crystal	symmetry	system	experiment	method	remark	bulk modulus [GPa]
MgSnN2	P3m1	-	-	PET-OMat-S+D3(BJ) (machine-learned potential)	-	120
SnSiO4	I-4	in the GeSiO4 lattice	-	PBEsol	-	27
Hf2VCN2	Immm	-	-	PET-MAD-S 1.6 (machine-learned potential)	-	243
Cu2AlGaO4	P-3m1	-	-	r2SCAN	-	181
Cd3ZnS3Se	Imm2	-	-	PET-OMat-S (machine-learned potential)	-	54
SC16 GaAs	-	-	GaAs (F-43m): bulk modulus 75.5 GPa	LDA	-	74
Mg3S2Se	I-4m2	-	-	LDA	-	55
MoSnSi	P3212	-	-	PBEsol	-	170
HfTiN2	P4/mmm	in the HfZrN2 lattice	-	PBEsol	-	182
K4TiSe4	P-43m	-	-	PET-OMAD-S (machine-learned potential)	-	17
VPtS4	P2/m	-	-	PBE+D3(BJ)	-	54
CdZn3Sn2O8	Imm2	-	-	MACE-MPA-0 (machine-learned potential)	-	135
CdZnSe2	P3m1	-	-	Stillinger-Weber (force field)	-	60
LuPtGa2	P4/mmm	-	-	PET-OMat-S (machine-learned potential)	-	100
Sn3Sb	Pmmm	-	-	PBEsol	-	57
Co5Pt3Ni2	P4/mmm	-	-	PET-OMat-S (machine-learned potential)	-	122
InGaSb2	P3m1	-	-	PBE	-	39
In2Ga3AlN6	Cm	-	-	MACE-MPA-0+D3(BJ) (machine-learned potential)	-	153
MgSnSSe	R3m	-	-	LDA	-	67
SiC	P-6m2	-	SiC (zinc blende (3C, beta), F-43m): bulk modulus 225 GPa (quoted earlier experiment)	GFN1-xTB (tight binding)	-	79
GaAl2N3	P3m1	-	-	PET-MAD-S 1.6 (machine-learned potential)	-	195
SnZn3Zr4O12	Im-3	-	-	MACE-MPA-0 (machine-learned potential)	-	172
W4CoCu	R-3m	-	-	EAM (force field)	doubtful: it relaxed to a cell whose proportions differ from the given one's by over 8%	204
PbSrRu2O6	Amm2	-	-	MACE-MPA-0 (machine-learned potential)	-	123
antiperovskite Sc3InB	Pm-3m	-	-	PET-OMat-S (machine-learned potential)	-	76
Ge2SeTe	P4/mmm	-	Ge2SeTe (alloy, R3m): bulk modulus 43 GPa (synchrotron powder XRD in a diamond anvil cell)	PET-MAD-S 1.6 (machine-learned potential)	-	56
CdPd2	Fd-3m	-	-	PET-MAD-S 1.6 (machine-learned potential)	-	121
Ti5RuAlC3	R3m	-	-	MACE-MPA-0 (machine-learned potential)	-	173
MoRu2Al	Fm-3m	in the NbRu2Al lattice	-	PET-MAD-S 1.6 (machine-learned potential)	-	202
gamma-CuI	F-43m	-	bulk modulus 36.6 GPa (powder, high-pressure neutron diffraction)	PET-OMat-S (machine-learned potential)	-	41
InAuSb2	P3m1	-	-	PET-OMat-S (machine-learned potential)	-	43
InYAlN3	Cm	-	-	PET-OMAD-S (machine-learned potential)	-	133